* MgIn$_{2}$TiS$_{6}$ (R3, No. 146): AM05 (remark: doubtful: it includes the strain energy of another functional's geometry) E$_{form}$ -0.9 eV atom⁻¹
* silica (Fddd, No. 70), uniaxial [001] strain of +2.4%: SevenNet-l3i5 (machine-learned potential) total energy per atom referenced to zero strain 2.302 meV/atom, uniaxial stress (+ tensile, − compressive) 2.294 GPa
* BaSrSi4 (I-4m2), +0.75% biaxial strain in the (001) plane: GGA-PBEsol mean density of states in a window of roughly ±0.2 eV centred on E$_{F}$ 0.300 states/eV per atom, total energy per atom referenced to zero strain 0.872 meV/atom, average in-plane stress (tensile positive) 0.802 GPa
* ordered AgSe$_{0.5}$S$_{0.5}$ (R$\bar{3}$m, No. 166): PET-OMat-S (machine-learned potential) single-crystal elastic constant C44 28.67 GPa, isotropic Poisson ratio (VRH) 0.389, speed of sound (longitudinal, polycrystalline) 3.906 km/s, polycrystalline transverse sound velocity 1.666 km/s, Debye temperature (elastic) 207.8 K
* CoCuAl$_{2}$ (P4/mmm, No. 123), at 2.5 gigapascals: GGA-PBE (V − V$_{0}$)/V$_{0}$ -1.699 %
* NiAg (P63/mmc): EAM (force field) VRH shear modulus G 33.45 GPa, isotropic Young's modulus in the Voigt–Reuss–Hill (VRH) scheme 91.89 GPa, single-crystal elastic constant C11 177.6 GPa, single-crystal elastic constant C12 112.1 GPa, single-crystal elastic constant C13 85.96 GPa, single-crystal elastic constant C33 170.9 GPa
* ordered AlAs$_{0.25}$Sb$_{0.75}$ (Cm, No. 8), -0.75% (010) biaxial strain: GGA-PBEsol cell length a 14.06 Å, b 4.302 Å, lattice constant c 7.346 Å, density ρ 4.160 g/cm³, average distance from each atom to its closest neighbor 2.559 Å, minimum distance from Al to its nearest neighbors 2.463 Å
* Ru$_{6}$Rh$_{7}$Co (P3m1, No. 156), +1% (0001) biaxial strain: GGA-PBE cell length a 2.742 Å, lattice constant c 29.94 Å, density ρ 11.80 g/cm³, average distance from each atom to its closest neighbor 2.643 Å, minimum distance from Ru to its nearest neighbors 2.560 Å, first-shell Ru bond distance (max.) 2.742 Å
* Li2MgSn (P63/mmc), on the lattice of Li2MgPb: GGA-PBEsol bulk elastic modulus 28 GPa
* Na$_{2}$PO$_{8}$I (P3, No. 143): r²SCAN calculated VBM–CBM gap 0.0 eV
* WTi4C5 (R-3m), +3.6% uniaxial strain along [0001]: GGA-PBE cell length a 3.042 Å, lattice constant c 39.08 Å, density ρ 6.923 g/cm³, average distance from each atom to its closest neighbor 2.176 Å, minimum distance from Ti to its nearest neighbors 2.167 Å, first-shell Ti bond distance (max.) 2.205 Å
* Janus SnSSe (P3m1): GW (G0W0@LDA) calculated VBM–CBM gap 1.1 eV [experimental value: SnSSe (alloy, P-3m1): band gap 1.59 eV (nanostructure, diffuse reflectance)]
* IrSi2 (Fm-3m), +2.4% uniaxial strain along [001], other dimensions held: GGA-PBEsol (remark: without LO-TO splitting) highest-frequency Γ mode without LO–TO splitting 303 cm^-1
* CdZnO2 (P-6m2): LDA (remark: doubtful) mean density of states in a window of roughly ±0.2 eV centred on E$_{F}$ 0.024 states/eV per atom
* ordered TaAs$_{0.5}$P$_{0.5}$ (P$\bar{6}$m2, No. 187), uniaxial [11$\bar{2}$0] strain of +3%: SevenNet-0 (machine-learned potential) lowest ω$_{opt}$(Γ) (< 0 if imaginary) 104.1 cm^-1
* ordered W$_{0.5}$Mo$_{0.5}$S$_{2}$, nanosheet, in-plane strain: +2%, biaxial: PET-OMAD-S (machine-learned potential) total energy per atom referenced to zero strain 12.07 meV/atom, mean in-plane 2D stress (positive = tensile) 3.254 N/m
* In6GaAlN8 (Pm), -1% biaxial strain in the (001) plane: GGA-PBE cell length a 5.964 Å, b 3.443 Å, lattice constant c 11.41 Å, density ρ 6.362 g/cm³, average distance from each atom to its closest neighbor 2.070 Å, minimum distance from Al to its nearest neighbors 1.883 Å
* AuTe2I (Pmma), (010) plane strained biaxially by -3%: GGA-PBEsol (remark: doubtful) mean density of states in a window of roughly ±0.2 eV centred on E$_{F}$ 0.131 states/eV per atom
* Cu$_{4}$InGa$_{3}$O$_{8}$ (P$\bar{3}$m1, No. 164), -1% (10$\bar{1}$0) biaxial strain: GGA-PBEsol electron effective mass 0.55 m_e
* MgTaNbO$_{6}$ (P$\bar{4}$2$_{1}$m, No. 113), +1.5% (100) biaxial strain: GGA-PBEsol volume 12 A^3/atom
* NaCl-type lanthanum arsenide: MACE-MPA-0 (machine-learned potential) bulk elastic modulus 62 GPa [experimental value: bulk modulus 92 GPa]
* bcc tantalum: GGA-PBEsol single-crystal elastic constant C44 82.28 GPa, isotropic Poisson ratio (VRH) 0.345, speed of sound (longitudinal, polycrystalline) 4.248 km/s, polycrystalline transverse sound velocity 2.067 km/s, Debye temperature (elastic) 265.7 K [experimental value: C44 82.6 GPa (single crystal), Poisson's ratio 0.35 (body-centered cubic), longitudinal speed of sound 4240 m/s (bcc (A2)), transverse speed of sound 2036 m/s (293 K), Debye temperature 240 K (bcc)]
* SnBiBr (P3m1, No. 156): optB88-vdW (remark: doubtful) mean density of states in a window of roughly ±0.2 eV centred on E$_{F}$ 0.433 states/eV per atom
* HfWAl (P$\bar{6}$m2, No. 187): GGA-PBEsol (remark: without LO-TO splitting) highest-frequency Γ mode without LO–TO splitting 237 cm^-1